Calculated properties

Compound; Space group; Functional; Volume [Å³/atom]; experiment
fluorite-type PrH2; -; r²SCAN; 14; volume 13.99 Å³/atom (diffraction)
C8H20N4P2S2; P21/c, no. 14; r2SCAN+rVV10; 10; -
Pt7InAs2; I4/mmm, no. 139; r²SCAN; 17; -
La3P2Se; Immm; r2SCAN+rVV10; 28; -
KN2SO2F5; P21/m, no. 11; r2SCAN+rVV10; 13; -
ZrNiAuIn; F-43m, no. 216; r²SCAN; 18; -
Y7CoS5; Cmcm, no. 63; r²SCAN; 22; -
NaVCl3; C2/c, no. 15; r2SCAN+U; 23; -
Ag3ZnGa12; P4/mmm, no. 123; r²SCAN; 17; -
CaCuN; P4/mmm; r²SCAN; 15; -
TlCdBrCl2; Cmcm; r2SCAN+rVV10; 29; -
hexagonal Bi2Ge2Te5; P-3m1; r2SCAN+rVV10; 31; -